Computed values

With rVV10, we obtain for SnHgSe (Cmme) (under biaxial strain of -1% in the (001) plane) (remark: without LO-TO splitting) a highest phonon wavenumber at q = 0 (without LO–TO splitting) of 133 1/cm.
With PBEsol+DMFT, we obtain for CoKSe$_2$ (R$\bar{3}$m) a largest persistent d-electron local moment in the paramagnet of 0.016 μB and a largest instantaneous d-shell magnetic moment of 1.299 μB.
Calculations on AlGaInSb$_3$ (Cmc2$_1$) with r²SCAN yield a directionally averaged hole effective mass (harmonic mean) of 0.120 mₑ.
With GAM, we obtain for Bi$_2$PbS$_4$ (R$\bar{3}$m) (remark: doubtful: it includes the strain energy of another functional's geometry) a ΔE$_f$ of -0.28 eV per atom.
Calculations on Al$_2$Na$_5$ (R$\bar{3}$m) with SevenNet-0 (machine-learned potential) yield an atomic volume of 27.9 Å3/atom.
Calculations on SnNaKF$_6$ (P312) with r2SCAN+SOC yield a ΔE$_f$ of -2.95 eV per atom.
With r²SCAN, we obtain for Sn2GeSe3 (P3m1) (-0.8% biaxial strain in the (11-20) plane) an atomic volume of 26.2 Å3/atom.
With MACE-MPA-0 (machine-learned potential), we obtain for Rh$_2$BaO$_6$ (P$\bar{3}$1m) a shear modulus (VRH average) of 28.93 GPa, a modulus of elasticity (Hill average) of 77.56 GPa, a c$_{11}$ of 149.6 GPa, a c$_{12}$ of 72.61 GPa, a c$_{13}$ of 47.61 GPa and a c$_{33}$ of 111.2 GPa.
With r²SCAN, we obtain for Ni$_6$NbSi (P$\bar{6}$m2) (lattice parameters set to NbNi$_6$Ga values) an e-ph resistivity at 300 K (I ∥ ab) of 38.60 micro-ohm cm, a c-axis resistivity due to electron-phonon scattering at 300 K of 10.93 micro-ohm cm, an electron-phonon coupling strength λ of 0.142 and an electron mean free path (EMFP) at 300 K of 10.09 nm.
Calculations on Mg$_4$BeSSe$_4$ (R3m) with r²SCAN yield a lowest optical phonon frequency at Γ (imaginary shown as negative) of 37.14 1/cm.
With HSE, we obtain for CsCl-type ZnLa (Pm$\bar{3}$m) (remark: without LO-TO splitting) a highest phonon wavenumber at q = 0 (without LO–TO splitting) of 115 1/cm.
Calculations on GaY$_3$N (Pm$\bar{3}$m) with MACE-MPA-0 (machine-learned potential) yield a lowest optical phonon frequency at Γ (imaginary shown as negative) of 115.4 1/cm.
With GGA-PBEsol, we obtain for In$_4$CdP$_4$Se (R3m) (remark: doubtful) an orientation-averaged phonon thermal conductivity at 300 K of 12.74 W/m·K and a c-axis phonon thermal conductivity κ$_{ph}$ at T = 300 K of 8.744 W/m·K.
Calculations on Ca$_6$SiGeO$_2$ (Imm2) with SevenNet-0 (machine-learned potential) yield a highest zone-center phonon frequency of the computed cell of 322.9 1/cm and an alloy formation enthalpy from the Imma parent compounds Ca$_3$SiO and Ca$_3$GeO of -2.005 meV atom⁻¹.
With r²SCAN, we obtain for CuPdHfSi$_2$ (I$\bar{4}$m2) an atomic volume of 14.8 Å3/atom.
With GGA-PBEsol, we obtain for Ga$_4$CdSb$_4$Se (R3m) an atomic volume of 28.5 Å3/atom.
With GGA-PBEsol, we obtain for ZnCaSi$_2$N$_4$ (I$\bar{4}$) a c$_{33}$ of 150.8 GPa, a c$_{44}$ of 125.7 GPa, a Poisson's ratio (Voigt–Reuss–Hill average) of 0.300, a longitudinal wave velocity of the polycrystalline aggregate of 8.019 km/s, an aggregate shear-wave velocity V$_S$ of 4.285 km/s and a Debye temperature derived from elastic moduli of 637.5 K.
Calculations on Al$_4$InAsSb$_4$ (R3m) with GGA-PBEsol yield a ΔE$_f$ of -0.15 eV per atom.
With HSE, we obtain for TiTaSi (I4/mmm) a density of states N(E) averaged over approximately E$_F$ ± 0.2 eV of 0.410 states/eV per atom.
With MS0, we obtain for Ge$_5$C$_3$ (R3m) an atomic volume of 15.1 Å3/atom.
In experiments on unstrained RuIn3 (P42/mnm), a = 6.995, c = 7.236 Å (powder X-ray diffraction). With r²SCAN, we obtain for RuIn3 (P42/mnm) (-1% biaxial strain in the (110) plane) an a of 7.011 Å, a unit cell dimension c of 7.226 Å, a mass density of 8.332 g/cc, an average nearest-neighbor distance ⟨d$_{NN}$⟩ of 2.660 Å, a shortest Ru nearest-neighbour distance of 2.633 Å and a distance from ruthenium to the furthest atom in its first coordination sphere of 3.110 Å.
Calculations on Au$_2$LaSrSb$_2$ (P$\bar{3}$m1) with r²SCAN yield an e-ph resistivity at 300 K (I ∥ ab) of 128.0 micro-ohm cm, a c-axis resistivity due to electron-phonon scattering at 300 K of 766.1 micro-ohm cm, an electron-phonon coupling strength λ of 0.900 and an electron mean free path (EMFP) at 300 K of 2.168 nm.
With r2SCAN+D3(BJ), we obtain for Ba$_4$Cl$_3$FAt$_4$ (I$\bar{4}$2m) a ΔE$_f$ of -2.73 eV per atom.
Calculations on Pd$_2$LaCaAs$_2$ (P$\bar{3}$m1) with GGA-PBEsol yield an atomic volume of 21.2 Å3/atom.
Calculations on Al$_2$Hg$_2$MgBa (P$\bar{3}$m1) with GGA-PBEsol yield a compression modulus of 51 GPa.
Calculations on Ir$_2$SbAsTe$_2$ (Pm) with MACE-MPA-0 (machine-learned potential) yield an atomic volume of 22.3 Å3/atom.
Experimentally, unstrained Ta2O5 (phase not stated) has an electronic permittivity of 4.84 (refractive index squared) and a refractive index of 2.28 (at 400 nm). With r²SCAN, we obtain for B-tantala (under biaxial strain of -1% in the (001) plane) a lowest optical phonon frequency at Γ (imaginary shown as negative) of 84.31 1/cm, a ⟨ε$_∞$⟩ of 5.125 and a mean long-wavelength refractive index of 2.264.
Calculations on AuNbTi (P4/nmm) (at p = 16 GPa) with r²SCAN (remark: without LO-TO splitting) yield a highest phonon wavenumber at q = 0 (without LO–TO splitting) of 281 1/cm.
Calculations on Zr$_3$Ag (I4/mmm) (lattice parameters set to MgZr$_3$ values) with HISS yield a lowest optical phonon frequency at Γ (imaginary shown as negative) of 67.28 1/cm.
Calculations on tetradymite-type Bi$_2$Te$_2$Se (R$\bar{3}$m) (+3.6% shear, axes [11$\bar{2}$0] and [1$\bar{1}$00]) with PET-MAD-S 1.6+D3(BJ) (machine-learned potential) yield a total energy per atom referenced to zero strain of 2.898 meV atom⁻¹ and a shear stress of 0.797 GPa.
With r²SCAN, we obtain for B3 magnesium telluride an orientation-averaged phonon thermal conductivity at 300 K of 19.15 W/m·K and an isotropic average of the lattice thermal conductivity tensor at 300 K in the absence of isotopic disorder of 20.33 W/m·K.
With N12-SX, we obtain for Sb4Se3 (Pnma) a computed VBM–CBM gap of 1.90 eV.